Q: What does r2SCAN meta-GGA give for rhombohedral Al₄C₃ ((0001) biaxial strain, ε = -1.5%)?
A: The directional harmonic mean hole mass ⟨1/mh*⟩⁻¹ is 0.769 m₀, the E(ε) − E(0) is 7.894 meV per atom and the average of the two in-plane principal stresses (tension taken as positive) is -7.347 GPa.

Task: estimate the r2SCAN meta-GGA result for Sn5Si3 in P3m1.
Answer: V/N 29.1 Å³ per atom

Task: estimate the DFT (PBEsol) result for CrTiCN in Cm (+1.2% biaxial strain in the (001) plane).
Answer: V/N 9.1 Å³ per atom

Task: estimate the DFT (PBE) result for B2 NiAl ((001) biaxial strain, ε = +1%).
Answer: density of electronic states g(E) within roughly 0.2 eV on either side of the Fermi level 0.429 states/eV per atom, average Fermi velocity 7.213 10⁵ m/s, E(ε) − E(0) 0.764 meV per atom and average of the two in-plane principal stresses (tension taken as positive) 1.235 GPa

Q: What does SCAN give for PdPtGeSi in Pm ((001) biaxial strain, ε = +1.5%)?
A: The density of electronic states g(E) within roughly 0.2 eV on either side of the Fermi level is 0.232 states/eV per atom.

Task: estimate the DFT-LDA result for GaAl₂As₃ in Imm2.
Answer: directional harmonic mean hole mass ⟨1/mh*⟩⁻¹ 0.186 m₀

Task: estimate the PET-OMAD-S+D3(BJ) (machine-learned potential) result for chalcopyrite MgSiN2 in I-42d.
Answer: V/N 10.4 Å³ per atom

Q: What does r2SCAN meta-GGA give for TaTiN₂ in P4/mmm ((001) biaxial strain, ε = +1.6%) (remark: doubtful)?
A: The E(ε) − E(0) is 11.95 meV per atom.

Task: estimate the PET-OMat-S (machine-learned potential) result for In₂Ga₂PSb₃ in Amm2 ((001) biaxial strain, ε = +0.8%).
Answer: V/N 30.9 Å³ per atom

Q: What does PBE+D3(BJ) give for W₄S₇Te in P3m1 (uniaxial ε_[112̄0] = +3%, ε⊥ = 0)?
A: The E(ε) − E(0) is 11.07 meV per atom and the σ_uniaxial (tensile > 0) is 6.393 GPa.

Q: What does MACE-MPA-0 (machine-learned potential) give for AuCuAl₄ in Cccm?
A: The min. optical phonon freq. at Γ (imag. as negative) is 55.14 1/cm.

Q: What does PBE0@PBE give for HfZr₃O₈ in Amm2?
A: The calculated min. direct gap is 6.969 eV.

Q: What does PET-OMat-S (machine-learned potential) give for LiSbSe₂ in P3m1?
A: The V/N is 29.9 Å³ per atom.

Task: estimate the PET-OMAD-S+D3(BJ) (machine-learned potential) result for BaMg₂Bi₂ in P3̄m1.
Answer: V/N 31.7 Å³ per atom
As measured, BaMg2Bi2 (P-3m1) has a volume of 33.63 Å³/atom (diffraction).

Q: What does DFT (PBEsol) give for CuAu-ordered InGaSb₂ in P4̄m2 (uniaxial strain ε = -0.8% along [100])?
A: The min. optical phonon freq. at Γ (imag. as negative) is 41.24 1/cm.

Task: estimate the DFT (PBEsol) result for Zr₆PdZn in Pm3̄.
Answer: calculated VBM–CBM gap 0.00 eV

Q: What does r2SCAN meta-GGA give for NbMo in R-3m?
A: The V/N is 17.2 Å³ per atom.

Task: estimate the PBE+D3(BJ) result for HfZrV₂S₈ in P2/m (under +2.25% shear between [010] and [100]).
Answer: density of electronic states g(E) within roughly 0.4 eV on either side of the Fermi level 0.490 states/eV per atom, spin polarization near the Fermi level 67.98 %, maximum atom-resolved spin moment 1.051 Bohr magnetons, E(ε) − E(0) 1.623 meV per atom and τ 1.238 GPa

Task: estimate the DFT (PBEsol) result for ScCu₂InO₄ in P3̄m1.
Answer: min. optical phonon freq. at Γ (imag. as negative) 44.58 1/cm

Task: estimate the revPBE result for WHfCN in P4/mmm (remark: doubtful: it includes the strain energy of another functional's geometry).
Answer: E_form -0.40 eV per atom

Q: What does DFT (PBEsol) give for SrTaNO2 in Pmc21?
A: The calculated min. direct gap is 1.183 eV.
In experiments on SrTaNO2 (perovskite, I4/mcm), the optical gap is 2.2 eV (diffuse reflectance).

Task: estimate the HSE06@PBE result for WSeTe in P-6m2.
Answer: calculated min. direct gap 1.133 eV

Q: What does DFT (PBE) give for cubic fluorite SnO₂?
A: The V/N is 11.2 Å³ per atom.
Experiment gives SnO2 (P42/mnm) a volume of 11.92 Å³/atom (diffraction).

Task: estimate the GW (G₀W₀@PBE) result for cubic RbPbI₃ in Pm3̄m.
Answer: calculated min. direct gap 2.099 eV

Q: What does DFT (PBEsol) give for MgZn3O4 in Cm (+1% uniaxial strain along [001], other dimensions held)?
A: The average nearest-neighbor distance ⟨dNN⟩ is 1.976 Å, the shortest bond length from Mg to its first coordination sphere is 1.966 Å and the maximum distance from Mg to its first-shell neighbors is 1.983 Å.

Q: What does r2SCAN meta-GGA give for ZnHgSe₂ in P4/mmm (at a pressure of 1.5 GPa)?
A: The V/N is 21.1 Å³ per atom.

Q: What does DFT (PBEsol) give for GaBAs₂ in R3m ((0001) biaxial strain, ε = +3%)?
A: The average of the two in-plane principal stresses (tension taken as positive) is 5.276 GPa.

Q: What does PBE+U give for K3NaMn2F8 in P-3m1?
A: The length of lattice vector a is 6.153 Å and the lattice parameter c is 7.774 Å.

Q: What does DFT (PBE) give for a two-dimensional crystal of HfZrSn₄S₁₂ (+4% uniaxial strain along the shortest lattice vector)?
A: The length of lattice vector a is 7.655 Å, the cell parameter along the b axis is 9.727 Å, the average nearest-neighbor distance ⟨dNN⟩ is 2.588 Å, the z_max − z_min of the atomic positions is 2.929 Å, the shortest bond length from Hf to its first coordination sphere is 2.577 Å and the maximum distance from Hf to its first-shell neighbors is 2.591 Å.

Q: What does DFT-LDA give for BaGe in Cmcm?
A: The V/N is 30.4 Å³ per atom.
Experiment gives BaGe (Cmcm) a volume of 32.45 Å³/atom (diffraction).

Task: estimate the r2SCAN meta-GGA result for K2SbNbO6 in Pm (+3% shear strain between [100] and [010]).
Answer: calculated min. direct gap 2.200 eV

Q: What does SevenNet-0 (machine-learned potential) give for Ir₂NiCuAl₈ in C222?
A: The V/N is 15.4 Å³ per atom.